Computed values

At the DFT (PBEsol) level, LiGa (space group Fd-3m) (remark: doubtful) shows an average volume per atom of 14.6 Å³ per atom. As measured, it has a volume of 14.67 Å³/atom (diffraction).
At the DFT (LDA) level, CuAlO$_{2}$ (space group P4mm, No. 99) shows an average volume per atom of 10.1 Å³ per atom. Experimentally, CuAlO2 (R-3m) has a volume of 10.04 Å³/atom (diffraction).
At the PET-OMat-S (machine-learned potential) level, NbSiC2 (space group P3m1) (-1.6% biaxial strain in the (0001) plane) shows an average volume per atom of 12.2 Å³ per atom.
According to DFT (r2SCAN), ordered Ta$_{0.25}$Nb$_{0.75}$W (space group Cmmm, No. 65) has an average volume per atom of 16.8 Å³ per atom.
At the PET-MAD-S 1.6 (machine-learned potential) level, Cd$_{3}$Se$_{2}$Te (space group P3m1, No. 156) (+1.5% uniaxial strain along [0001]) shows an average volume per atom of 31.1 Å³ per atom.
According to GFN1-xTB (tight binding), NbW$_{3}$S$_{8}$ (space group Imm2, No. 44) (-2% biaxial strain in the (010) plane) has an average volume per atom of 16.3 Å³ per atom.
At the SevenNet-0 (machine-learned potential) level, AgLiNb2O6 (space group R3) shows an average volume per atom of 12.2 Å³ per atom.
At the DFT (PBE) level, ordered Si$_{0.5}$Ge$_{0.5}$ (space group Pmm2, No. 25) (+1.6% biaxial strain in the (001) plane) shows an average volume per atom of 22.4 Å³ per atom.
According to PET-OMAD-S (machine-learned potential), TiNbMo$_{4}$ (space group P2/m, No. 10) (at 6 GPa) has an average volume per atom of 15.2 Å³ per atom.
At the BLYP level, GeOHCl (space group Pmm2, No. 25) shows an average volume per atom of 17.1 Å³ per atom.
At the PET-OMat-S (machine-learned potential) level, 2H-GaP (+3% biaxial strain in the (0001) plane) shows an average volume per atom of 22.0 Å³ per atom. In the lab, unstrained GaP (F-43m) shows a volume of 20.24 Å³/atom (diffraction).
At the MACE-MPA-0 (machine-learned potential) level, HfNbTi2O8 (space group Pmmm) (-2% biaxial strain in the (100) plane) shows an average volume per atom of 11.4 Å³ per atom.
According to PBEsol+D3(BJ), Mg$_{2}$SnSiO$_{6}$ (space group R3, No. 146) (+3% biaxial strain in the (0001) plane) has an average volume per atom of 10.2 Å³ per atom.
According to optB88-vdW, Nb$_{2}$W$_{3}$ (space group I4/mmm, No. 139) has an average volume per atom of 16.8 Å³ per atom.
According to DFT (PBEsol), Ti5CN4 (space group R-3m) (-3% biaxial strain in the (11-20) plane) has an average volume per atom of 9.0 Å³ per atom.
According to rVV10, ordered W$_{0.25}$Mo$_{0.75}$Te$_{2}$ (space group P-6m2, No. 187) has an average volume per atom of 26.6 Å³ per atom.
According to CHGNet 0.3.0 (machine-learned potential), corundum-type V2O3 (space group R-3c) has an average volume per atom of 10.8 Å³ per atom. Measurements on it find a volume of 9.86 Å³/atom (diffraction).
According to MACE-MPA-0 (machine-learned potential), Co2Ni2GeSi3 (space group Pm) (+1% uniaxial strain along [001]) has an average volume per atom of 12.3 Å³ per atom.
At the DFT (PBE) level, GaSn (space group Imm2) (+2% biaxial strain in the (001) plane) shows an average volume per atom of 24.4 Å³ per atom.
At the TPSS level, Si4GeCSn2 (space group Cm) (-0.75% biaxial strain in the (001) plane) shows an average volume per atom of 21.0 Å³ per atom.
At the SevenNet-0 (machine-learned potential) level, NaLaHf$_{2}$O$_{6}$ (space group P4/mmm, No. 123) shows an average volume per atom of 13.9 Å³ per atom.
According to DFT (PBE), In2Ga3N2As3 (space group Imm2) (+1% uniaxial strain along [100]) has an average volume per atom of 20.4 Å³ per atom.
According to PET-OMAD-S+D3(BJ) (machine-learned potential), demicheleite-(Cl) (BiSCl) has an average volume per atom of 23.6 Å³ per atom. Experiment gives BiSCl (Pnma) a volume of 25.79 Å³/atom (diffraction).
According to SevenNet-0 (machine-learned potential), ZrNi$_{4}$Zn (space group F-43m, No. 216) has an average volume per atom of 13.0 Å³ per atom.